First-principles data

Task: estimate the GGA-PBE result for CrB-type RuTh.
Answer: volume 23 Å3/atom

Q: What does GGA-PBE give for Rh3AsTe3 (Cm)?
A: The volume is 21 Å3/atom.

Task: estimate the r²SCAN result for Ni3GeSi5 (Imm2).
Answer: volume 13 Å3/atom

Task: estimate the r²SCAN result for LiTaN2 (R-3m).
Answer: volume 10 Å3/atom

Q: What does r²SCAN give for B2 CuPd (#221)?
A: The volume is 13 Å3/atom.
In experiments on it, the volume is 13.34 Å³/atom (diffraction).

Q: What does r²SCAN give for K2SiS3 (#12)?
A: The volume is 27 Å3/atom.

Q: What does r²SCAN give for NdNi2As2 (I4/mmm)?
A: The volume is 17 Å3/atom.
In experiments on NdNi2As2 (P4/nmm), the volume is 16.15 Å³/atom (diffraction).

Task: estimate the r2SCAN+rVV10 result for ZnS (#136).
Answer: volume 20 Å3/atom
In experiments on ZnS (P63mc), the volume is 19.81 Å³/atom (diffraction).

Task: estimate the GGA-PBE result for AlW (#129).
Answer: volume 16 Å3/atom

Task: estimate the r2SCAN+rVV10 result for SnBaNa2Te4 (#121).
Answer: volume 33 Å3/atom

Task: estimate the r²SCAN result for CuErBaSe3 (#63).
Answer: volume 25 Å3/atom

Q: What does r²SCAN give for NaBrO3 (#198)?
A: The volume is 15 Å3/atom.
Experimentally, it has a volume of 15.09 Å³/atom (diffraction).

Task: estimate the r2SCAN+D4 result for CdBr2 (#166).
Answer: volume 29 Å3/atom

Q: What does r²SCAN give for Ni4Sb (#12)?
A: The volume is 12 Å3/atom.

Task: estimate the r²SCAN result for BiNaK2Br6 (#14).
Answer: volume 34 Å3/atom

Task: estimate the GGA-PBE result for NiYSi (#62).
Answer: volume 17 Å3/atom